Ga2AlB2P5 in #160, cell parameters taken from Ga2AlB2As5 by r2SCAN (remark: without LO-TO splitting) => highest phonon wavenumber at q = 0 (without LO–TO splitting) 688 cm^-1
Sr4CdHgAs4 in #8, ε_biax = +0.5% in the (001) plane by HSE06 (remark: without LO-TO splitting) => highest phonon wavenumber at q = 0 (without LO–TO splitting) 176 cm^-1
Bi2Se3 in #114 by PBEsol (remark: without LO-TO splitting) => highest phonon wavenumber at q = 0 (without LO–TO splitting) 188 cm^-1 [expt.: Bi2Se3 (rhombohedral tetradymite, R-3m): highest zone-centre phonon 178.2 cm⁻¹ (single crystal, 10 K, Raman scattering)]
BaSrZnB2O6 in #8 by r2SCAN+D3(BJ) (remark: without LO-TO splitting) => highest phonon wavenumber at q = 0 (without LO–TO splitting) 1248 cm^-1
ZrSn3S6Se2 in #12 by PET-OMat-S (machine-learned potential) (remark: without LO-TO splitting) => highest phonon wavenumber at q = 0 (without LO–TO splitting) 302 cm^-1
ZnPbGeO4 in Pmc21 by HSE06 (remark: without LO-TO splitting) => highest phonon wavenumber at q = 0 (without LO–TO splitting) 564 cm^-1
Cd4SeTe3 in Cmmm by PET-MAD-S 1.6 (machine-learned potential) (remark: without LO-TO splitting) => highest phonon wavenumber at q = 0 (without LO–TO splitting) 136 cm^-1
AlVO4 in F-43m by PBEsol (remark: without LO-TO splitting) => highest phonon wavenumber at q = 0 (without LO–TO splitting) 1037 cm^-1
TiMo3Se2Te6 in #156, [1-100] axis strained by +2%, remaining dimensions unchanged by r2SCAN+rVV10 (remark: without LO-TO splitting) => highest phonon wavenumber at q = 0 (without LO–TO splitting) 319 cm^-1
NbSe in P63/mmc by LDA (remark: without LO-TO splitting) => highest phonon wavenumber at q = 0 (without LO–TO splitting) 248 cm^-1
Pb2Hg3Te5 in I-4m2 by r2SCAN (remark: without LO-TO splitting) => highest phonon wavenumber at q = 0 (without LO–TO splitting) 130 cm^-1
Al4Te2SeS in #160 by rVV10 (remark: without LO-TO splitting) => highest phonon wavenumber at q = 0 (without LO–TO splitting) 431 cm^-1
Ga2BiSbSe4Te2 in #8 by rVV10 (remark: without LO-TO splitting) => highest phonon wavenumber at q = 0 (without LO–TO splitting) 193 cm^-1
L12 Fe3Ga, ε_biax = +2% in the (001) plane by PBEsol (remark: without LO-TO splitting) => highest phonon wavenumber at q = 0 (without LO–TO splitting) 305 cm^-1
TiIrRuGe in #119, cell parameters taken from TiIrCoGe by PBEsol (remark: without LO-TO splitting) => highest phonon wavenumber at q = 0 (without LO–TO splitting) 305 cm^-1
SnSi3 in R-3m, -1.5% biaxial strain in the (0001) plane by r2SCAN (remark: without LO-TO splitting) => highest phonon wavenumber at q = 0 (without LO–TO splitting) 493 cm^-1